Calculated properties

Within DFT-r2SCAN, AuSnSb2 (Cmmm) (at 1 GPa) is found to have a N(E) within ~0.2 eV of E<sub>F</sub> of 0.425 states/eV per atom and a mean carrier speed at the Fermi energy of 9.769 10⁵ m/s. Within DFT-PBEsol, La<sub>4</sub>NiIn<sub>3</sub> (Pmm2, no. 25) is found to have a N(E) within ~0.2 eV of E<sub>F</sub> of 0.972 states/eV per atom. Within WC, MgNi<sub>3</sub>Ag<sub>2</sub> (P-3m1, no. 164) is found to have a N(E) within ~0.2 eV of E<sub>F</sub> of 0.558 states/eV per atom. Within DFT-HSE06, IrB (Pnma, no. 62) is found to have a N(E) within ~0.2 eV of E<sub>F</sub> of 0.066 states/eV per atom and a relative total energy (P4/nmm phase taken as zero) of -48.67 meV/atom. RuIr<sub>3</sub> (P-6m2, no. 187) was studied in WC, where its N(E) within ~0.2 eV of E<sub>F</sub> equals 1.051 states/eV per atom and its mean carrier speed at the Fermi energy equals 5.000 10⁵ m/s. Rb<sub>2</sub>MoH<sub>4</sub>Br<sub>2</sub> (I4/mmm, no. 139) was studied in BEEF-vdW, where its N(E) within ~0.2 eV of E<sub>F</sub> equals 0.619 states/eV per atom, its electron spin polarization in an energy window around E<sub>F</sub> equals 99.59 % and its highest spin magnetic moment among all atomic sites equals 1.811 μ_B. rock-salt TaC (Fm-3m) (+1.5% uniaxial strain along [110]) was studied in DFT-PBEsol, where its N(E) within ~0.2 eV of E<sub>F</sub> equals 0.312 states/eV per atom, its mean carrier speed at the Fermi energy equals 9.478 10⁵ m/s, its polarization-averaged intraband plasma energy equals 8.259 eV, its product of resistivity and electron mean free path, averaged over directions equals 6.975 10⁻¹⁶ Ω m², its E(ε) − E(0) equals 3.444 meV/atom and its stress along the uniaxial loading direction (positive for tension) equals 6.905 GPa. Experimentally, unstrained TaC (Fm-3m) has a plasma energy of 7.9 eV (fit to optical phase data). Mo<sub>2</sub>RhCo (Pmmm, no. 47) was studied in r²SCAN+SOC, where its N(E) within ~0.2 eV of E<sub>F</sub> equals 0.571 states/eV per atom and its mean carrier speed at the Fermi energy equals 5.194 10⁵ m/s. NbS (P-6m2, no. 187) (-1% biaxial strain in the (10-10) plane) was studied in WC+SOC, where its N(E) within ~0.2 eV of E<sub>F</sub> equals 0.620 states/eV per atom and its mean carrier speed at the Fermi energy equals 5.608 10⁵ m/s. Within DFT-r2SCAN, AlB2-type ZrB<sub>2</sub> is found to have a N(E) within ~0.2 eV of E<sub>F</sub> of 0.102 states/eV per atom. Cu<sub>2</sub>SnS<sub>3</sub> (Imm2, no. 44) (-1% biaxial strain in the (001) plane) was studied in r²SCAN-L, where its N(E) within ~0.2 eV of E<sub>F</sub> equals 0.051 states/eV per atom. AlIn<sub>2</sub>Se<sub>2</sub>P<sub>2</sub> (C2/m, no. 12) was studied in AM05, where its N(E) within ~0.2 eV of E<sub>F</sub> equals 0.419 states/eV per atom.